We ran DFT (PBEsol) on TiHfCN in P4/mmm and found that its atomic volume is 11 Å³ per atom.
Measurements on unstrained Ga0.5In0.5As (alloy, F-43m) find a band gap of 0.81 eV. We ran DFT (PBEsol) on CuPt-ordered InGaAs2 in No. 160 (+3.6% (0001) biaxial strain) (remark: doubtful: the gap is so narrow that the bands may be crossed or inverted) and found that its computed electronic band gap is 0.1 eV.
We ran GW (G₀W₀@PBE) on SrHgPI in No. 25 and found that its computed electronic band gap is 2.0 eV.
When AgFeP in P-62m is calculated with PET-OMat-S (machine-learned potential), the atomic volume is 15 Å³ per atom.
When Ga2PSb in P-4m2 (P-4m2 order with 17% unlike pairs) is calculated with WC (remark: doubtful: it includes the strain energy of another functional's geometry), the total energy minus that of the P-4m2 configuration in which 33% of pairs are unlike is -3.772 meV/atom.
We ran DFT (PBEsol) on Ir2Co5Ni in C2/m (+1.6% uniaxial strain along [100], other dimensions held) and found that its mean nearest-neighbour (NN) spacing is 2.522 Å, its shortest bond length from Ir to its first coordination sphere is 2.525 Å and its longest Ir bond length in the first coordination shell is 2.567 Å.
We ran DFT (PBE) on Mg2TiSiO6 in No. 146 and found that its formation energy from the elements is -2.8 eV atom⁻¹.
When WTiSTe3 in P3m1 is calculated with PET-OMat-S (machine-learned potential) (remark: doubtful: it includes the strain energy of another functional's geometry), the formation energy from the elements is -0.4 eV atom⁻¹.
When Sn2SiS4 in No. 14 (+1.5% strain applied along the [010] axis) is calculated with DFT (LDA), the hole conductivity effective mass (directional harmonic mean) is 1.325 m_0.
When Cd3Zn5S8 in No. 156 is calculated with SevenNet-l3i5 (machine-learned potential), the bulk modulus B_0 is 61 GPa.
Measurements on Fe3Ga (Pm-3m) find a = 3.701 Å (diffraction). When L12 Fe3Ga is calculated with DFT (PBE), the density ρ is 8.031 g/cc, the mean nearest-neighbour (NN) spacing is 2.588 Å, the lattice constant a is 3.661 Å and the avg. NN distance at the Ga site (12 neighbors) is 2.588 Å.
Experiment gives InN (P63mc) a C12 of 104 GPa (wurtzite, 300 K). Experiment gives InN (P63mc) a C11 of 225 GPa (film, grazing-incidence inelastic x-ray scattering), a C13 of 108 GPa (film, grazing-incidence inelastic x-ray scattering) and a C33 of 265 GPa (film, grazing-incidence inelastic x-ray scattering). When w-InN is calculated with PET-OMat-S+D3(BJ) (machine-learned potential), the G_Hill is 57.97 GPa, the VRH-averaged elastic modulus E is 151.2 GPa, the elastic tensor component C11 is 213.3 GPa, the elastic tensor component C12 is 97.23 GPa, the elastic tensor component C13 is 83.26 GPa and the elastic tensor component C33 is 207.1 GPa.